Computed values

Q: What does DFT-PBEsol give for Ca2InAgTe4 (P2/m)?
A: The volume is 29.0 Å³/atom.

Q: What does DFT-r2SCAN give for tetragonal Ba1 La2 O2 (I4/mmm) (+1% biaxial strain in the (110) plane)?
A: The strain normal to the (110) plane is -0.336 %.

Experiment gives CoPt (P4/mmm) a net moment of 1.2 μB/atom.
Task: estimate the DFT-r2SCAN result for L10 CoPt (P4/mmm).
Answer: magnetic moment 1.26 μB/atom

Task: estimate the DFT-HSE06 result for Ag4Ni4Bi (I4/mmm) (remark: doubtful).
Answer: volume 16.6 Å³/atom

As measured, GeS (phase not stated) at ambient pressure has a band gap of 1.65 eV (direct).
Q: What does r2SCAN+rVV10 give for rock-salt GeS (Fm-3m) (at 2 GPa)?
A: The calculated band gap is 0.00 eV.

Q: What does RPA@r2SCAN give for orthorhombic C1 Hf1 Ta2 (Cmmm) (Cmmm order with 44% unlike pairs)?
A: The energy relative to the Cmmm order with 67% unlike pairs is 143.0 meV/atom.

Experimentally, unstrained SrO (Fm-3m) has a volume of 17.19 Å³/atom (298 K, diffraction).
Task: estimate the DFT-PBEsol result for rock salt strontia (Fm-3m) (+1% biaxial strain in the (110) plane).
Answer: volume 17.0 Å³/atom

Task: estimate the DFT-r2SCAN result for tetragonal Cl5 Cu1 Fr2 (P4/mmm) (-1.5% biaxial strain in the (001) plane).
Answer: density of states within about 0.2 eV of the Fermi level 0.341 states/eV per atom, spin polarisation near the Fermi level 59.06 %, energy relative to the unstrained cell 1.250 meV/atom and mean in-plane stress, positive in tension -0.210 GPa

Q: What does WC give for Ga3O (P6322) (remark: doubtful: it includes the strain energy of another functional's geometry)?
A: The formation energy is -0.39 eV/atom.

As measured, NbB2 (P6/mmm) has a band gap of 0 eV (a metal, no gap).
Q: What does TM give for AlB2-type niobium diboride?
A: The calculated band gap is 0.00 eV.

Task: estimate the DFT-PBEsol result for tetragonal Mg1 S2 Sn1 (P4/nmm).
Answer: reflectance at 589 nm 33.90 %, refractive index at 589 nm 3.491, refractive index at 193 nm 1.847 and extinction coefficient at 193 nm 2.037

Task: estimate the DFT (LDA) result for monoclinic Hg4 Mg2 S1 Se4 Te1 (Cm) (remark: doubtful: the gap is so narrow that the bands may be crossed or inverted).
Answer: calculated smallest direct gap 0.046 eV

Q: What does TPSSh give for orthorhombic Ba1 Se1 Sr3 Te3 (Amm2) (+2% biaxial strain in the (010) plane, other dimensions held)?
A: The calculated band gap is 2.42 eV.

Task: estimate the DFT-HSE06 result for orthorhombic Cd1 Pb2 Se4 Zn1 (Pmmm) (remark: doubtful: it includes the strain energy of another functional's geometry).
Answer: formation energy -0.48 eV/atom

Q: What does DFT-r2SCAN give for orthorhombic Ba7 C2 Y3 (Cmmm) (on the lattice of Ba7Y3O2)?
A: The density of states within about 0.4 eV of the Fermi level is 1.602 states/eV per atom.

Q: What does DFT-HSE06 give for Cs2H2Te (C2/c) (+2% biaxial strain in the (010) plane)?
A: The longest distance from Cs to its first shell of neighbours is 4.748 Å and the strain normal to the (010) plane is -2.466 %.

Q: What does DFT-PBEsol give for monoclinic Pd3 Si4 (C2/m)?
A: The volume is 15.5 Å³/atom.

Task: estimate the optB88-vdW result for monoclinic gallium(II) chloride (Cm) (remark: doubtful).
Answer: electron effective mass 3.68 m_e

Q: What does TM give for ZrGa (Cmcm) (remark: doubtful: it includes the strain energy of another functional's geometry)?
A: The formation energy is -0.74 eV/atom.

Experimentally, unstrained C (graphite, P63/mmc) has a band gap of 0.0 eV (0 K).
Q: What does DFT-HSE06 give for graphite (C) (P63/mmc) (+1.5% shear strain between [11-20] and [0001])?
A: The calculated band gap is 0.00 eV.

Task: estimate the DFT-HSE06 result for orthorhombic Ba1 Pb4 S5 (Immm).
Answer: density 6.737 g/cm³, mean distance to the nearest neighbour 2.970 Å, lattice constant a 4.271 Å, lattice constant b 6.059 Å, lattice constant c 21.46 Å and mean distance from the S site to its 6 nearest neighbours 3.029 Å

Task: estimate the DFT-PBEsol result for monoclinic Lu1 Na2 Sc1 Te4 (P2/m).
Answer: density 5.569 g/cm³, mean distance to the nearest neighbour 3.006 Å, lattice constant a 7.331 Å, lattice constant b 4.238 Å, lattice constant c 7.842 Å and β of the conventional cell 108.2 °

Task: estimate the rVV10 result for triclinic Br4 C4 S3 (P-1) (on the lattice of C4Cl4S3).
Answer: lowest optical phonon at the zone centre (negative if imaginary) 37.30 cm⁻¹

Task: estimate the DFT-HSE06 result for orthorhombic Cu1 In2 Na1 Se4 (Aem2).
Answer: calculated band gap 0.84 eV

Task: estimate the OFR2 result for hexagonal La2 O4 Rb1 Tl1 (P-6m2).
Answer: formation energy -2.55 eV/atom

Q: What does HSEsol give for monoclinic In2 Ni3 Pd2 (C2/m) (+4.5% shear strain between [100] and [010])?
A: The density of states within about 0.2 eV of the Fermi level is 0.378 states/eV per atom, the energy relative to the unstrained cell is 5.586 meV/atom and the shear stress is 2.977 GPa.

Task: estimate the DFT-PBEsol result for HgAlBSnO6 (R3) (remark: doubtful).
Answer: hole mass (harmonic mean over directions) 1.817 m_e

Task: estimate the r2SCAN+SOC result for hexagonal Al1 Au1 Ti1 (P6_3/mmc) (-0.75% biaxial strain in the (10-10) plane).
Answer: volume 16.0 Å³/atom

Task: estimate the optB88-vdW result for trigonal Pd2 Pt7 (P-31m).
Answer: density of states within about 0.2 eV of the Fermi level 1.875 states/eV per atom

Q: What does mTASK give for Co6ZnGe (P4/mmm) (spins ferromagnetic)?
A: The density of states within about 0.2 eV of the Fermi level is 0.673 states/eV per atom, the spin polarisation near the Fermi level is -63.41 % and the largest spin moment on one atom is 2.220 μB.

Task: estimate the r2SCAN+D4 result for C8H6F4 (P-1) (remark: doubtful).
Answer: electron effective mass 2.40 m_e

Q: What does DFT-PBEsol give for tetragonal F4 Rb2 V1 (I4/mmm) (spins parallel)?
A: The volume is 16.8 Å³/atom.